| Crystal | Space group | Case | Functional | Remark | Result | measured |
|---|---|---|---|---|---|---|
| La2Ir2Pd | C2/m | - | r²SCAN-L | - | density of states within about 0.4 eV of the Fermi level 0.583 states/eV per atom | - |
| RbAuF6 | R-3 | - | HSE | - | calculated smallest direct gap 4.517 eV | - |
| BeHg2O3 | Imm2 | - | PBEsol+D3(BJ) | - | volume 13 Å³/atom | - |
| NbRu2Al | Fm-3m | +1.6% uniaxial strain along [001] | GGA-PBEsol | - | volume 14 Å³/atom | unstrained NbRu2Al (Fm-3m): volume 14.43 Å³/atom (diffraction) |
| CdHg4SeTe4 | R3m | +3% biaxial strain in the (11-20) plane | Stillinger-Weber (force field) | - | volume 34 Å³/atom | - |
| Co6In2CN | Fm-3m | - | MACE-MPA-0 (machine-learned potential) | - | transverse speed of sound in a polycrystal 3.159 km/s; elastic Debye temperature 468.6 K | - |
| Ga2Te5 | I4/m | +2.25% uniaxial strain along [100], other dimensions held | GGA-PBEsol | - | energy relative to the unstrained cell 1.853 meV/atom; uniaxial stress, positive in tension 1.017 GPa | - |
| MnZnCl2 | C2/m | - | GGA-PBEsol | - | volume 24 Å³/atom | - |
| CaAg2Se2 | I4/mmm | on the lattice of SrAg2Se2 | MS0 | - | onset of strong absorption (10 per μm) 1.706 eV; reflectance at 589 nm 33.46 %; refractive index at 589 nm 3.323; extinction coefficient at 589 nm 1.135; refractive index at 193 nm 1.995; extinction coefficient at 193 nm 1.818 | - |
| BaTiAs2O8 | C2/m | - | GGA-PBEsol | - | lowest optical phonon at the zone centre (negative if imaginary) 35.02 cm⁻¹ | - |
| TeO3 | R-3c | +2.4% biaxial strain in the (0001) plane | LAK | - | energy relative to the unstrained cell 5.073 meV/atom; mean in-plane stress, positive in tension 3.468 GPa | - |
| Hf3ZrTi2N6 | P4/mmm | - | r²SCAN+SOC | - | calculated band gap 0.0 eV | - |
| Fe2Ni3 | I4/mmm | - | r²SCAN | without LO-TO splitting | highest zone-center phonon 297 cm-1 | - |
| Fe2IrZn | P4/mmm | - | AM05 | doubtful: it includes the strain energy of another functional's geometry | formation energy 0.0 eV/atom | - |
| NaGaSe2 | I-42d | - | r²SCAN | - | electron effective mass 0.24 m_e | - |
| BaSr2CaTe4 | Cmmm | - | GGA-PBEsol | - | longitudinal speed of sound in a polycrystal 3.603 km/s; transverse speed of sound in a polycrystal 2.068 km/s; elastic Debye temperature 206.6 K | - |
| NiPtAl2 | Fm-3m | - | PET-OMat-S (machine-learned potential) | - | lowest optical phonon at the zone centre (negative if imaginary) 112.5 cm⁻¹ | - |
| RuIn3 | P4_2/mnm | biaxially strained by -1% in the (110) plane | revTPSS | doubtful: the gap is so narrow that the bands may be crossed or inverted | calculated band gap 0.1 eV | - |
| ordered GeS0.5Se1.5 | P-1 | - | rVV10 | - | lowest optical phonon at the zone centre (negative if imaginary) 58.39 cm⁻¹ | - |
| Y2InN | P63/mmc | - | GGA-PBEsol | - | elastic constant C33 171.6 GPa; elastic constant C44 49.75 GPa; Poisson's ratio (Hill average) 0.254; longitudinal speed of sound in a polycrystal 5.107 km/s; transverse speed of sound in a polycrystal 2.933 km/s; elastic Debye temperature 353.8 K | - |
| Al6AsSb5 | P3m1 | - | GGA-PBEsol | without LO-TO splitting | highest zone-center phonon 352 cm-1 | - |
| Si7C | I-42m | - | PET-OMat-S (machine-learned potential) | - | volume 17 Å³/atom | - |
| Zr5TiZn2In4 | I4/mmm | - | PET-OMat-S (machine-learned potential) | - | volume 21 Å³/atom | - |
| Cu2Ni3Sn2 | R-3m | - | MACE-MPA-0 (machine-learned potential) | - | bulk modulus 112 GPa | - |
| CuZn2InS4 | I-42m | using the CuZn2GaS4 cell parameters | r²SCAN | - | mean distance to the nearest neighbour 2.281 Å; mean distance from the In site to its 4 nearest neighbours 2.433 Å | - |
| Ni3Rh | Pm-3m | - | r²SCAN | - | density of states within about 0.4 eV of the Fermi level 1.161 states/eV per atom; spin polarisation near the Fermi level -65.47 %; largest spin moment on one atom 0.934 μB | - |
| MgTe | R3m | - | HSE06+BSE | - | refractive index at 589 nm with excitons 2.733 | - |
| PdAg3N | Pm-3m | - | OFR2 | - | calculated band gap 0.0 eV | - |
| fcc Al | - | shear strain of +2.25% between the [001] and [110] directions | HSE | - | density of states within about 0.2 eV of the Fermi level 0.345 states/eV per atom; mean Fermi velocity 15.98 10⁵ m/s | - |
| MoTaV2Ge2 | P4mm | - | r²SCAN | - | volume 15 Å³/atom | - |
| Ba2Ta2O7 | Cmcm | pressure: 20 GPa | r²SCAN | - | static dielectric constant 23 | - |
| RuCuZn | P4/nmm | using the RuCuAl cell parameters | vdW-DF-cx | - | density of states within about 0.2 eV of the Fermi level 0.298 states/eV per atom | - |